First-principles data

Ti4CoCu8Al3 (P4/mmm) by DFT (PBEsol) -> polycrystalline shear wave velocity 2.930 km s⁻¹, θD from the mean sound velocity 414.6 K
HfZr2TiN4 (Pmm2) by DFT (r2SCAN) -> ρ 8.489 g/cm^3, mean nearest-neighbor separation 2.216 Å
V5Mo2 (I4/mmm) by HSE03 -> electronic density of states near the Fermi level (within about 0.2 eV) 1.019 states/eV per atom
NaAlSiO4 (I-4) by vdW-DF2 -> heat of formation -3.06 eV per atom [lab value: NaAlSiO4 (phase not stated): formation enthalpy = -2094.7 kJ/mol, or -3.1014 eV/atom (298 K)]
Ba3CaSe4 (P4/mmm) by DFT (PBEsol) -> me* 0.41 m₀
CdPb4Se5 (I4/mmm) by hybrid DFT (HSE06) -> heat of formation -0.59 eV per atom
NaSbO3 (Cmcm), +1% uniaxial strain along [010] by LAK (remark: doubtful) -> direction-averaged hole mass mh (harmonic mean) 1.484 m₀
PtCuF4 (Immm) by WC -> heat of formation -1.22 eV per atom
wolframite-type NiMoO4, at 20 GPa by PBEsol+DMFT -> largest screened d-shell local moment in the paramagnetic phase 1.776 μ_B, maximum equal-time d-shell moment 1.846 μ_B
Ga2SeTe2 (Imm2) by DFT (PBEsol) (remark: doubtful) -> direction-averaged hole mass mh (harmonic mean) 0.282 m₀
C4H7BrINTe2 (Cc) by hybrid DFT (HSE06) -> calculated band gap 2.74 eV
TiCoGe (P-62m), at 5 GPa by DFT (r2SCAN) -> calculated band gap 0.00 eV
Sn4TeS7 (P3m1), +3% biaxial strain in the (0001) plane, other dimensions held by r²SCAN-L -> direction-averaged hole mass mh (harmonic mean) 2.510 m₀
PbRhF6 (R-3) by DFT (PBEsol) -> magnetization M 0.12 Bohr magnetons per atom
IrIn4 (Im-3m), on the lattice of CoIn4 by MS0 -> electronic density of states near the Fermi level (within about 0.2 eV) 0.733 states/eV per atom
SbI3 (C2/m) by rVV10 -> bulk elastic modulus 15 GPa
SrLaRu2Pb2 (P4mm) by PBEsol+DMFT -> largest screened d-shell local moment in the paramagnetic phase 0.095 μ_B, maximum equal-time d-shell moment 1.485 μ_B, quasiparticle mass enhancement 1.096
RhZn13 (C2/m) by DFT (PBEsol) -> ρ 8.034 g/cm^3, mean nearest-neighbor separation 2.512 Å, lattice parameter a 10.71 Å, unit cell dimension b 7.424 Å, c-axis lattice parameter 5.050 Å, conventional unit-cell parameter β 101.3 deg [lab value: a = 10.908, b = 7.537, c = 5.127 Å (single crystal, single-crystal X-ray diffraction, on the paper's own axes)]
Sn4GeTe5 (R-3m) by DFT (r2SCAN) -> volume per atom 31.1 Å^3/atom
Sc2PSe (Pmmn) by hybrid DFT (HSE06) -> electronic density of states near the Fermi level (within about 0.2 eV) 0.255 states/eV per atom, Hill-averaged shear modulus GH 64.64 GPa, E_VRH 157.9 GPa, Poisson's ratio (Voigt–Reuss–Hill average) 0.222, polycrystalline longitudinal sound velocity 6.505 km s⁻¹, polycrystalline shear wave velocity 3.889 km s⁻¹
Lu4SiSe3 (I4/mmm) by PET-OMat-S (machine-learned potential) -> volume per atom 22.7 Å^3/atom
Rb2FeBr5 (I4mm) by PET-OMat-S (machine-learned potential) (remark: not the ground state) -> lowest Γ-point phonon frequency excluding acoustic modes (imaginary reported as negative) 12.68 cm^-1
LaTlS2 (R-3m), on the lattice of LaTlSe2 by optB88-vdW -> θD from the mean sound velocity 190.8 K
Ba2SrMgS4 (P2/m) by DFT (PBEsol) -> heat of formation -1.88 eV per atom